compound; space group; system; functional; remark; result; experiment
NbTa₂N₃; P3; -0.8% [11-20] uniaxial strain; SevenNet-0 (machine-learned potential); -; V/N 11.6 A^3/atom; -
PtLaSb; P-6m2; -; DFT (r2SCAN); -; "elastic tensor component C13 48.42 GPa; elastic tensor component C33 117.7 GPa; elastic tensor component C44 35.08 GPa; Poisson's ratio (Voigt–Reuss–Hill average) 0.355; speed of sound (longitudinal, polycrystalline) 3.725 km s⁻¹; transverse wave speed c_T in a polycrystalline solid 1.768 km s⁻¹"; -
selenium; Pmma; biaxially strained by +1.5% in the (001) plane; PBE+D3(BJ); doubtful: it relaxed to a cell whose proportions differ from the given one's by over 8%; "mean density of states in a window of roughly ±0.2 eV centred on E_F 0.472 states/eV per atom; average Fermi velocity 11.56 10⁵ m/s; E(ε) − E(0) 3.218 meV/atom; average in-plane stress (tensile positive) 1.331 GPa"; -
zirconium diselenide; P4₂/nmc; -; MACE-MPA-0 (machine-learned potential); -; enthalpy of formation -1.06 eV per atom; -
tetragonal rutile vanadium dioxide; -; +2.25% biaxial strain parallel to (110), zero out-of-plane strain; DFT-PBEsol; -; "mean NN distance 1.929 angstrom; shortest V nearest-neighbour distance 1.921 angstrom; first-shell V bond distance (max.) 1.980 angstrom"; -
LiRhAl2; Fm-3m; -; DFT (r2SCAN); -; "mean density of states in a window of roughly ±0.2 eV centred on E_F 0.352 states/eV per atom; average Fermi velocity 8.628 10⁵ m/s; Hill shear modulus 65.88 GPa; Young's modulus E in the Hill approximation 169.1 GPa; elastic tensor component C11 172.4 GPa; elastic tensor component C12 108.8 GPa"; -
α-hafnium; -; -; DFT-PBE; -; V/N 22.4 A^3/atom; volume = 22.35 Å³/atom (diffraction)
fcc cobalt; -; -; DFT-PBEsol; -; Debye temperature from elastic constants 533.0 K; Debye temperature = 410 K (cubic)
Cu₂CaO₂; I4₁/amd; biaxially strained by -2% in the (001) plane; DFT-PBEsol; -; calculated bandgap energy 1.26 eV; -
Mo₂WTa₂; Fmmm; +1.6% [001] uniaxial strain; EAM (force field); -; V/N 16.6 A^3/atom; -
chalcopyrite CuAlS2; I-42d; +2% uniaxial strain along [001]; DFT-PBE; -; "E(ε) − E(0) 1.405 meV/atom; uniaxial stress σ (positive in tension) 1.252 GPa"; -
SnGe; P6₃/mmc; -; DFT-PBEsol; doubtful; mean density of states in a window of roughly ±0.2 eV centred on E_F 0.475 states/eV per atom; -
W₂S₃Se; -; isolated sheet, uniaxial strain of +3% parallel to the shortest primitive vector, no Poisson relaxation; DFT (LDA); doubtful; ionization potential (IP) 5.63 eV; -
ZrSi₅N₈; I-4; biaxially strained by -0.75% in the (001) plane; PET-OMAD-S (machine-learned potential); -; V/N 10.5 A^3/atom; -
Na2LiF3; P-3m1; -1% biaxial strain in the (0001) plane; GW (G₀W₀@PBE); -; calculated bandgap energy 10.93 eV; -
CdLiC₁₂; P6/mmm; -; DFT-PBEsol; -; mean density of states in a window of roughly ±0.4 eV centred on E_F 0.134 states/eV per atom; -
Cd₂STe; P3m1; biaxially strained by +1% in the (0001) plane; DFT (r2SCAN); without LO-TO splitting; maximum zone-center phonon frequency (no LO-TO splitting) 253 cm-1; -
AlScN₂; P4/mmm; -; PW91; -; calculated E_g^dir 0.757 eV; -
6H-Ta₂Ba₄O₉; P6₃/m; -; HSEsol; -; calculated bandgap energy 5.64 eV; -
Ni₃Co; R-3m; -; EAM (force field); -; "elastic tensor component C44 32.37 GPa; Poisson's ratio (Voigt–Reuss–Hill average) 0.417; speed of sound (longitudinal, polycrystalline) 5.060 km s⁻¹; transverse wave speed c_T in a polycrystalline solid 1.905 km s⁻¹; Debye temperature from elastic constants 288.7 K"; -
NbLa₃O₇; Cmcm; biaxially strained by -1.2% in the (001) plane; DFT (r2SCAN); -; calculated bandgap energy 3.27 eV; unstrained NbLa3O7 (phase not stated): band gap = 3.9 eV (powder)
NiCo₄Ru₅; P4/mmm; using the Fe₅Co₄Ni cell parameters; DFT-PBE; -; "mean density of states in a window of roughly ±0.2 eV centred on E_F 1.463 states/eV per atom; spin polarisation of the electronic states near the Fermi level -47.58 %; largest single-site spin moment (m_max) 1.183 Bohr magnetons"; -
KBiO2; R-3m; -; r2SCAN+D3(BJ); -; electron band mass 0.36 m_e; -
GeSiO₄; P-42₁m; -; r2SCAN+D3(BJ)-ATM; -; V/N 8.5 A^3/atom; -
CdSrF₄; R-3m; -; DFT-PBE; -; "Hill shear modulus 27.57 GPa; Young's modulus E in the Hill approximation 74.06 GPa; elastic tensor component C11 113.2 GPa; elastic tensor component C12 63.52 GPa; elastic tensor component C13 61.35 GPa"; -
diamond-cubic Ge; Fd-3m; -; DFT (r2SCAN); -; V/N 22.9 A^3/atom; volume = 22.64 Å³/atom (298 K, diffraction)
inverse spinel magnesium gallate; Imma; -2.4% [010] uniaxial strain; DFT (r2SCAN); -; "lattice parameter along the a axis 5.823 angstrom; lattice constant b 5.757 angstrom; length of lattice vector c 8.335 angstrom; mass density 5.414 g/cm3; mean NN distance 1.901 angstrom; shortest Ga nearest-neighbour distance 1.843 angstrom"; unstrained MgGa2O4 (spinel, Fd-3m): density = 5.298 g/cm³ (X-ray density)
WMoS4; P-6m2; +2% uniaxial strain along [11-20]; PBE+D3(BJ); doubtful; electron band mass 0.60 m_e; -
CdZnS2; P-4m2; -0.5% biaxial strain in the (110) plane; SevenNet-l3i5 (machine-learned potential); -; "E(ε) − E(0) 0.210 meV/atom; average in-plane stress (tensile positive) -0.294 GPa"; -
WC-type NbN; P-6m2; -1.6% biaxial strain in the (10-10) plane; PET-OMat-S (machine-learned potential); -; softest optical mode frequency at q = 0 (negative if unstable) 534.3 cm-1; -
HfWSiPd; Pmmm; under an applied pressure of 2.5 GPa; DFT-PBE; without LO-TO splitting; maximum zone-center phonon frequency (no LO-TO splitting) 275 cm-1; -
tungsten trisulphide; P2₁/c; -; DFT-PBEsol; -; "mass density 4.831 g/cm3; mean NN distance 2.196 angstrom; lattice parameter along the a axis 5.793 angstrom; lattice constant b 5.792 angstrom; length of lattice vector c 11.47 angstrom; conventional unit cell angle β 90.08 °"; -